{"formula": "ScCu₂Ag₃", "sg": "Imm2, orthorhombic", "xc": "MACE-MPA-0 (machine-learned potential)", "volume [Å³/atom]": 17}
{"formula": "Ag₄Si₂TeSSe₄", "sg": "Pmc2₁, orthorhombic", "case": "2 + 2 superlattice", "xc": "HSE06", "calculated band gap [eV]": 1.4}
{"formula": "RbCuC₂", "sg": "P4₂/mmc, tetragonal", "xc": "HSE06", "volume [Å³/atom]": 26, "experimental value": "volume 25.13 Å³/atom (diffraction)"}
{"formula": "SmBiO₂Br₂", "sg": "P4mm, tetragonal", "case": "1 + 1 superlattice", "xc": "rev-vdW-DF2", "density [g/cm³]": 7.438, "mean distance to the nearest neighbour [Å]": 2.612, "lattice constant a [Å]": 3.950, "lattice constant c [Å]": 7.888, "mean distance from Sm to its 4 nearest neighbours [Å]": 2.337, "mean distance from Bi to its 4 nearest neighbours [Å]": 2.316}
{"formula": "Mn₂SSe₂", "case": "atomically thin sheet", "xc": "LDA", "net magnetic moment [μB/atom]": 1.3}
{"formula": "Ag₂SnAsSe₂S₂", "sg": "P1, triclinic", "case": "2 + 2 superlattice", "xc": "r2SCAN", "volume [Å³/atom]": 23}
{"formula": "ZrTiSe₂H₂Br₂", "sg": "R3m, rhombohedral", "case": "2 + 2 superlattice", "xc": "r2SCAN+D3(BJ)", "volume [Å³/atom]": 18}
{"formula": "Ti₈CoIr", "sg": "P2₁/m, monoclinic", "case": "2 + 2 superlattice", "xc": "PBEsol", "volume [Å³/atom]": 15}